Task: estimate the r²SCAN result for HfIr3Co3As4 (Amm2, orthorhombic).
Answer: calculated band gap 0.00 eV

Q: What does GGA-PBE give for ordered In0.25Al0.75As (010) (Cm, monoclinic) (4.1 Å thin film)?
A: The calculated band gap is 1.83 eV.

Task: estimate the HSE06@PBE result for Ag6AsPS8 (Pm, monoclinic).
Answer: calculated band gap 1.68 eV

Task: estimate the HSE result for CsScMoWO8 (P3m1, trigonal).
Answer: calculated band gap 5.33 eV

Q: What does HSE06@PBE give for a nanosheet of ZrSn3S8 (P2/m, monoclinic) (2-layer slab)?
A: The calculated band gap is 1.75 eV.

Q: What does HSE give for BeZn2SSe2 (11-20) (P3m1, trigonal) (5.7 Å thin film)?
A: The calculated band gap is 3.07 eV.

Task: estimate the HSE result for chalcopyrite CdGeAs2.
Answer: calculated band gap 0.46 eV
In the lab, it shows a band gap of 0.52 eV (298 K).

Task: estimate the HSE result for ordered Ta0.25Nb0.75P (C2, monoclinic).
Answer: calculated band gap 0.00 eV

Q: What does RPBE give for Ta2Se (100) (P4/nmm, tetragonal) (8.4 Å thin film)?
A: The calculated band gap is 0.00 eV.
As measured, bulk Ta2Se (P4/nmm) has a band gap of 0 eV (a metal, no gap).

Task: estimate the PBE0@PBE result for a nanosheet of WTe2 (R3m, rhombohedral) (4-layer slab).
Answer: calculated band gap 1.97 eV
Experiment gives WTe2 (6-layer polytype, Pmn21) a band gap of 0.03 eV (film, doped, 2 layers, 10 K, ARPES).

Q: What does HSE give for Sr2HfSnO6 (I4/m, tetragonal)?
A: The calculated band gap is 5.92 eV.

Task: estimate the HSE result for the (001) surface of Mg2ZnO3 (Immm) (13.6 Å film).
Answer: calculated band gap 2.87 eV